Within GLLB-SC, BAlN$_{2}$ (space group P3m1) is found to have a CBM effective mass of 0.48 m0.
Within DFT (PBEsol), In$_{2}$GaN$_{3}$ (space group Immm) is found to have a harmonic mean of the directional hole effective masses of 0.642 m0, a polycrystalline shear modulus in the Voigt-Reuss-Hill approximation of 109.8 GPa, a VRH Young's modulus of 275.9 GPa, a Poisson's ratio from the Hill-averaged bulk and shear moduli of 0.257 and a polycrystalline longitudinal elastic wave velocity v$_{l}$ of 6.411 km/s.
Within WC, cubic zirconium trialuminide is found to have a mean density of states in a window of roughly ±0.2 eV centred on E$_{F}$ of 0.440 states/eV per atom and a Fermi-surface average of v$_{F}$ of 7.490 10⁵ m/s.
Within DFT (LDA), 2H-SnS2 (space group P-3m1) (at 1.5 GPa) (remark: without LO-TO splitting) is found to have an ω$_{max}$(Γ) of 334 cm^-1. As measured, SnS2 (P-3m1) at ambient pressure has a highest zone-centre phonon of 339 cm⁻¹ (single crystal, room-temperature far-infrared reflectivity).